Compound  Space group  Case  Method  Volume [Å³ per atom]  experiment
ScFe2Si2  Pbcm  -  r²SCAN  13  volume 13.44 Å³/atom (diffraction)
monoclinic strontium cadmium antimonide SrCdSb  #12  -  r²SCAN+rVV10  32  -
monoclinic indium gallium bromide InGaBr3  #14  -  r²SCAN+rVV10  32  -
monoclinic scandium magnesium cobalt boride ScMgCo4B4  #11  -  r²SCAN  10  -
orthorhombic titanium boride Ti3B4  #71  -  PBEsol  10  -
trigonal cesium hafnium fluoride Cs2HfF6  #164  -  r²SCAN  20  volume 19.65 Å³/atom (diffraction)
Ca15Bi32SnO64  Cm  no spin  r²SCAN+rVV10  17  -
tetragonal scandium indium oxide Sc6In3O2  #139  -  r²SCAN+rVV10  20  -
monoclinic silver zinc gallium telluride AgZnGaTe3  #8  -  HSE06  30  -
Ag16OsTa15O48  R-3  -  r²SCAN  12  -
hexagonal MoSi2  -  -  HSE06  13  MoSi2 (I4/mmm): volume 13.42 Å³/atom (diffraction)
rock salt TiC  -  -  PBEsol  10  volume 10.13 Å³/atom (diffraction)
monoclinic strontium indium ruthenium oxide Sr2InRuO6  #12  -  r²SCAN  13  -
monoclinic tin tantalum niobium oxide Sn8TaNb7O28  #8  -  r²SCANh  14  -
rhombohedral rubidium barium iodide Rb4BaI6  #167  -  r²SCAN+rVV10  48  -
Sc2RuSi2  C2/m  -  r²SCAN  17  -